Computed values

compound	space group	case	method	remark	result	experiment
CuMg2AlSe4	I-42m	-	a fit to the RPA's screening (on r2SCAN's bands)	-	inverse range of the screening 1.18 Å⁻¹	-
W2Rb2O7	P21/c	-	AMSET without the carriers' screening of phonons (r2SCAN's bands fitted to HSE06's, with spin-orbit coupling)	-	share of polar phonons in the pure crystal's scattering of electrons at 900 K 95 %; ratio of the best axis's peak power factor with electrons at 900 K by AMSET to the worst axis's at that doping 1000; peak power factor with electrons at 900 K by AMSET along the best axis 8.1 μW/(cm K²); conductivity with 10¹⁹ electrons per cm³ at 900 K by AMSET 1 S/cm; mobility with 10¹⁹ electrons per cm³ at 900 K by AMSET 1 cm²/(V s)	-
MoScO4	P-1	ISPIN = 1	r2SCAN+rVV10	-	volume 11.4 Å³/atom	-
Bi6TeO12	R-3	-	DFT (r2SCAN)	-	electronic permittivity by r2SCAN 5.62	-
Y2SO6	P212121	-	DFT (r2SCAN)	-	net magnetic moment 0.00 μB/atom	-
Bi2Au2Ca3	Cmmm	-	r2SCAN+rVV10, from the Fermi surface	-	mean plasma frequency 4.82 eV	-
GeTe2	P21/c	-	a photodiode's simulation (drift-diffusion, with HSE06's gap and AMSET on r2SCAN's bands)	-	photodiode bandwidth 1.31 GHz; bandwidth-efficiency product 1.31 GHz; saturation current density 60.8 A/cm²; quantum efficiency at 355 nm 100 %	-
huntite-type NdGa3B4O12	-	-	harmonic phonons in HSE06 (as a correction to r2SCAN's)	-	root-mean-square displacement of O along one axis at 298 K by HSE06 0.083 Å; mean frequency of O's phonons by HSE06 528 cm⁻¹	-
TiNa4O4	P-1	-	DFT (r2SCAN)	-	volume 13.9 Å³/atom	-
W2CoB2	Immm	(121) surface, no spin	DFT (r2SCAN)	-	work function 4.68 eV	-
AlFeNa2Si4O12	C2	-	r2SCAN+U	-	lowest optical vibration at Γ 121 cm⁻¹	-
Sn2SiTe6	C2/c	-	r2SCAN+rVV10	-	volume 36.3 Å³/atom	-
Cd2Ge3O8	C2/m	-	DFT (r2SCAN)	-	density 6.41 g/cm³; energy above competing phases -4 meV/atom; cohesive energy 4.50 eV/atom	-
chalcopyrite AlAgS2	-	temperature: 600, bands: hse06, carriers: holes, doping: 19	r2SCAN's bands fitted to HSE06's (with spin-orbit coupling)	-	band gap of the bands used, in HSE06 with spin-orbit coupling 3.13 eV	-
MgB9N	R-3m	-	r2SCAN with the gap of HSE06, with independent particles	-	highest principal long-wave refractive index 2.68; energy of the single oscillator that stands for its dispersion 6.6 eV	-
Hf3GeO8	I-42m	temperature: 300	Boltzmann equation in PBEsol	-	mean lattice thermal conductivity at 300 K by the Boltzmann equation in PBEsol 3.30 W/(m K); lattice thermal conductivity in its worst direction at 300 K by the Boltzmann equation in PBEsol 2.69 W/(m K); ratio of the best direction's lattice thermal conductivity to the worst's at 300 K by the Boltzmann equation in PBEsol 1.34; mean width of the phonons, as a share of their frequency, at 300 K by the Boltzmann equation in PBEsol 2.90 %; share of the lattice thermal conductivity that is tunnelling between modes at 300 K by the Boltzmann equation in PBEsol 13.05 %	-
Al2MgTe4	I-4	-	PBEsol, with HSE06's band energies	-	weighted hole mobility, the mobility times the density-of-states mass to the power 3/2 87 cm²/(V s); hole mobility in the basal plane, where the crystal is tetragonal, trigonal or hexagonal 50 cm²/(V s)	-
Cu2BaGeSe4	P3121	-	DFT (r2SCAN)	-	theoretical band gap 0.80 eV	optical gap = 1.91 eV (at an unstated temperature)
Mn5Cr4O12	P-1	-	r2SCAN+U	the magnetic order is undecided	largest atomic moment 3.99 μB; magnetisation 0.20 T; lead of parallel spins over the best other order -23 meV per magnetic atom	-
kotulskite (PdTe)	-	(21-30) facet	DFT (PBEsol)	-	surface energy 0.63 J/m2	-
TiCrSbO6	P42nm	-	Boltzmann equation in r2SCAN+U	without scattering by spins	ratio of the lattice thermal conductivity in r2SCAN+U at 300 K in the best direction to that in the worst 1.12; lattice thermal conductivity in r2SCAN+U at 300 K in the worst direction 20.93 W/(m K); mean lattice thermal conductivity at 300 K by the Boltzmann equation in r2SCAN+U 21.79 W/(m K)	-
Ba5AlI4	I4/m	-	DFT (r2SCAN)	-	bulk modulus 19 GPa	-
L10 PtNi (101) surface	-	-	r2SCAN+rVV10	-	work function 5.09 eV	-
La2PtZn	Fm-3m	-	DFT (r2SCAN)	-	density 8.83 g/cm³; energy above competing phases 103 meV/atom; cohesive energy 4.46 eV/atom; states at Fermi level 0.72 per eV per atom	-
IrSr3	Cmcm	wavelength: 800, thickness: 10	r2SCAN, for the best-conducting or the mean polarisation	above a zero of ε1 at 1.40 eV that is too damped to count	energy of the lowest plasmon for the best-conducting or the mean polarisation 6.20 eV	-
kyanite (Al2SiO5)	-	temperature: 300, grain: 20	Boltzmann equation in PBEsol	-	mean lattice thermal conductivity at 300 K by the Boltzmann equation in PBEsol 22.08 W/(m K); lattice thermal conductivity in its worst direction at 300 K by the Boltzmann equation in PBEsol 20.29 W/(m K); ratio of the best direction's lattice thermal conductivity to the worst's at 300 K by the Boltzmann equation in PBEsol 1.25; mean width of the phonons, as a share of their frequency, at 300 K by the Boltzmann equation in PBEsol 0.81 %; share of the lattice thermal conductivity that is tunnelling between modes at 300 K by the Boltzmann equation in PBEsol 3.73 %; mean lattice thermal conductivity in grains of 20 nm at 300 K by the Boltzmann equation in PBEsol 6.43 W/(m K)	thermal conductivity = 14.2 W/(m K) (kyanite, polycrystal, 298 K)
TaS2	P63mc	-	vdW-DF3-opt2	-	net magnetic moment 0.00 μB/atom	-
CuSmSb2	P4/nmm	-	r2SCAN, with independent particles	-	film's extinction coefficient k at 365 nm 3.02; film's refractive index n at 365 nm 2.66	-
AlCo2Sc2 (013) surface	Immm	-	DFT (r2SCAN)	-	surface energy 1.63 J/m2	-
NaAuIn2	Cmcm	-	the bands' velocities (r2SCAN, with PBEsol's spin-orbit correction)	-	plasma energy in r2SCAN 4.58 eV	-
Sc2Cd3In3	Pmmm	(001) surface	DFT (r2SCAN)	-	surface energy 1.10 J/m2	-
MnHf2 (100) surface	Fd-3m	-	DFT (r2SCAN)	-	work function 3.74 eV	-